When Ti₂Rh₄SiGe (space group Cmmm, no. 65) is calculated with GGA-PBEsol (remark: without LO-TO splitting), the ω_max(Γ) is 359 cm-1.
We ran GGA-PBEsol on B2 AuMg (space group Pm-3m) (+1.5% biaxial strain in the (001) plane) (remark: without LO-TO splitting) and found that its ω_max(Γ) is 203 cm-1.
We ran HSE on Ge₂Pb₅C (space group Pmm2, no. 25) (remark: doubtful: it relaxed to a cell whose proportions differ from the given one's by over 8%; without LO-TO splitting) and found that its ω_max(Γ) is 684 cm-1.
When In₃GaAlP₅ (space group Cm, no. 8) (at 6 GPa) is calculated with r²SCAN (remark: without LO-TO splitting), the ω_max(Γ) is 465 cm-1.
We ran HSE on Pt2Mo-type VNi2 (space group Immm) (-2.4% biaxial strain in the (001) plane, other dimensions held) (remark: without LO-TO splitting) and found that its ω_max(Γ) is 312 cm-1.
When AuCuIn₂Te₄ (space group I-42m, no. 121) (on the lattice of AgCuIn2Te4) is calculated with r²SCAN (remark: without LO-TO splitting), the ω_max(Γ) is 170 cm-1.
When CaPdZnGa (space group R3m, no. 160) is calculated with PET-OMAD-S (machine-learned potential) (remark: without LO-TO splitting), the ω_max(Γ) is 213 cm-1.
When CdTl₄Sb₄Se (space group R3m, no. 160) is calculated with r²SCAN (remark: without LO-TO splitting), the ω_max(Γ) is 159 cm-1.
In the lab, LuVO4 (I41/amd) shows a highest zone-centre phonon of 899 cm⁻¹ (Raman). We ran GGA-PBEsol on zircon-type lutetium orthovanadate (remark: without LO-TO splitting) and found that its ω_max(Γ) is 907 cm-1.
When gamma′-trinickel aluminide (+3.6% biaxial strain in the (110) plane, other dimensions held) is calculated with r²SCAN (remark: without LO-TO splitting), the ω_max(Γ) is 317 cm-1.
We ran r²SCAN on Ag₃TaS₂Te₂ (space group C2, no. 5) (remark: without LO-TO splitting) and found that its ω_max(Γ) is 396 cm-1.
When ScCo₃B₂ (space group P6/mmm, no. 191) (+1% uniaxial strain along [11-20]) is calculated with r²SCAN (remark: without LO-TO splitting), the ω_max(Γ) is 673 cm-1.